Computed values

GdIn2 (No. 191) / LDA (VWN) / mean density of states in a window of roughly ±0.2 eV centred on EF: 0.776 states/eV per atom / average electron speed at the Fermi level: 3.590 10⁵ m/s / spin polarization near EF: -48.57 % / largest single-site spin moment (m_max): 6.980 μB
As2WTe3 (P-3m1) / MS0 / mean density of states in a window of roughly ±0.4 eV centred on EF: 0.517 states/eV per atom
Co4Ga (No. 87), -3.6% biaxial strain in the (001) plane, other dimensions held / LDA / mean density of states in a window of roughly ±0.2 eV centred on EF: 1.469 states/eV per atom / spin polarization near EF: -34.79 % / largest single-site spin moment (m_max): 1.035 μB / spin-orbit-induced magnetic anisotropy energy (positive for an easy axis): 0.038 meV per atom / uniaxial magnetocrystalline anisotropy constant Ku (positive for easy axis): 0.633 MJ/m³ / mL (most magnetic element): 0.044 μB
Sn4S3Te (No. 12) / HSE / theoretical energy band gap: 0.00 eV
cobalt trifluoride (No. 221) / r²SCAN (remark: doubtful) / bulk modulus K: 118 GPa
MgZr4InC2 (No. 187) / HSE / mean density of states in a window of roughly ±0.2 eV centred on EF: 0.399 states/eV per atom
ScAgCu2F8 (No. 82) / LDA / largest single-site spin moment (m_max): 0.000 μB
RePd5Sn (No. 123) / PET-OMat-S (machine-learned potential) / bulk modulus K: 152 GPa
YAuZn2Ge (No. 107) / HSE / average volume per atom: 19.0 Å³ per atom
Mn2RuSn (No. 216), spins parallel / r²SCAN / mean density of states in a window of roughly ±0.4 eV centred on EF: 0.431 states/eV per atom / spin polarization near EF: 18.94 % / largest single-site spin moment (m_max): 3.903 μB
Fe3Pt2Pd3 (No. 115), +1.5% biaxial strain in the (001) plane / r²SCAN / mean density of states in a window of roughly ±0.2 eV centred on EF: 0.663 states/eV per atom / spin polarization near EF: -52.40 % / largest single-site spin moment (m_max): 3.283 μB
Pt5Se6Te4 (P-3m1) / SOGGA / mean density of states in a window of roughly ±0.4 eV centred on EF: 0.377 states/eV per atom
CoNiSi2 (No. 26), -1% biaxial strain in the (001) plane / r²SCAN / lattice parameter a: 3.086 Å / b: 5.717 Å / unit-cell parameter c: 5.223 Å / crystal density: 6.264 g/cc / mean distance to the closest neighbouring atom: 2.254 Å / shortest Si–neighbor distance in the first coordination shell: 2.240 Å
Mg2Ni2Si3 (C2/m), +1% uniaxial strain along [100] / PET-OMAD-S (machine-learned potential) / E_strained − E_unstrained: 0.726 meV per atom / uniaxial tensile stress (negative in compression): 1.643 GPa
lithium niobate-type TiFeO3 / TPSS / largest single-site spin moment (m_max): 3.461 μB [lab value: TiFeO3 (ilmenite, R-3): ordered moment 4 μB (for Fe)]
AuFeClBr3 (No. 1) / GGA-PBEsol / total magnetic moment per atom: 0.00 μ_B/atom
Ta3Ni (No. 223) / HSE03 (remark: doubtful: the average over energy may be far from the value at the Fermi level itself, and can even change the other way) / mean density of states in a window of roughly ±0.2 eV centred on EF: 0.705 states/eV per atom
B2 CoFe (No. 221), +1.6% uniaxial strain along [001] / HSE / total magnetic moment per atom: 2.47 μ_B/atom [lab value: unstrained Fe0.5Co0.5 (Pm-3m): saturation moment per atom 2.42 μB (magnetization)]
CdMnOS (No. 59), spins up-down-up-down / GGA-PBEsol / total magnetic moment per atom: 0.00 μ_B/atom
Al4N2AsSb (No. 25), -2% biaxial strain in the (100) plane / GGA-PBEsol (remark: doubtful: the k-mesh, or the interpolation on it, may be too coarse) / average volume per atom: 16.1 Å³ per atom
ZnPd2Ag (No. 225) / PET-OMat-S (machine-learned potential) / average volume per atom: 15.5 Å³ per atom
C10H4N2S2 (P-1), +1% biaxial strain in the (010) plane, other dimensions held / LDA / CBM effective mass: 2.41 mₑ
GaAlBSb3 (Cm) / r²SCAN (remark: doubtful: the gap is so narrow that the bands may be inverted) / harmonic average of the effective mass of holes over crystal directions: 0.125 mₑ
TiNbSn2S8 (No. 10) / rev-vdW-DF2 / mean density of states in a window of roughly ±0.4 eV centred on EF: 0.319 states/eV per atom